formula	symmetry	case	theory	theoretical band gap [eV]	experiment
WCaSe4	I41/a	-	optB88-vdW	0.42	-
InPtLi2	F-43m	-	HSE12	0.00	-
orthorhombic lanthanum scandate	-	-1.2% uniaxial strain along [010]	DD-RSH-CAM	7.32	unstrained LaScO3 (Pnma): band gap 6.0 eV (onset of optical conductivity)
dihafnium silicide	I4/mcm	-	r²SCAN+SOC	0.00	-
β-molybdenum trioxide	-	-	HISS	3.53	MoO3 (Pnma): band gap 2.9 eV (direct)
Zr5NbAu2	P-4m2	-	hybrid DFT (HSE06)	0.00	-
ZnCdMg2S4	R3m	-	mBJ	3.39	-
Rh6Sc2B	Fm-3m	on the lattice of Ti2Rh6B	HISS	0.00	-
2H-WSe2	P63/mmc	+3% biaxial strain in the (0001) plane	optB88-vdW	0.72	unstrained WSe2 (P63/mmc): band gap 1.21 eV (indirect, bulk)
zinc-blende gallium antimonide	F-43m	+1.2% shear strain between [001] and [110]	PBE0	1.41	unstrained GaSb (zincblende, F-43m): band gap 0.7 eV (300 K)
TiScP	P4/nmm	-	TPSS	0.00	-
SiBr3	R-3	at 3 GPa	r²SCANh	5.14	-
M'-yttrium tantalate	-	+1.5% shear strain between [010] and [100]	TASK	5.28	YTaO4 (P2/c): optical gap 5.1 eV (at an unstated temperature, from absorption and luminescence, on a powder)
ordered InSb0.75P0.25	P-43m	-	mBJ	0.37	-
GeSi3	P-4m2	at 0.5 GPa	WC	0.25	-
Mg4SrK	F-43m	-	r²SCAN+D3(BJ)	0.00	-
PbCd2S2Te	I-4m2	-	DFT (PBEsol)	0.98	-
Ti3InN	Pm-3m	+1.5% uniaxial strain along [001]	LDA (VWN)	0.00	-
ScIn3GaN5	R3m	-0.75% biaxial strain in the (0001) plane	DFT (LDA)	0.49	-
ScCsS2	P63/mmc	-	DFT (LDA)	1.50	-
CuAsTe	P-3m1	-	r²SCAN+SOC	0.00	-
Pb3Sb2S4Te2	R-3m	-	HISS+SOC	0.35	-
Ni2PdRu	P4/mmm	on the lattice of MnPdNi2	HISS	0.00	-
PdScSi	P63/mmc	on the lattice of LaPdSi	DFT (r2SCAN)	0.00	unstrained PdScSi (Pnma): band gap 0 eV (a metal, no gap)
Al4RhNi2Co	Pmmm	-	hybrid DFT (HSE06)	0.00	-
Sn2YMg	P4/mmm	+2.25% shear strain between [001] and [110]	HISS	0.00	-
Ru2AlB2	P4/mbm	-	HSE03	0.00	-
ordered ZnS0.5Te0.5	R3m	+3.6% shear strain between [0001] and [1-100]	DFT (PBEsol)	0.27	unstrained ZnS0.5Te0.5 (alloy): band gap 2.36 eV
CdCa2IBr5	Cm	-	GLLB-SC	4.30	-
Sc2ZrN2	Immm	-	DFT (LDA)	0.00	-
ScYGe2O7	C2	-1.6% biaxial strain in the (001) plane	r²SCAN+D3(BJ)-ATM	4.92	-
In2LiAsTe2	I-4m2	-	hybrid DFT (HSE06)	1.35	-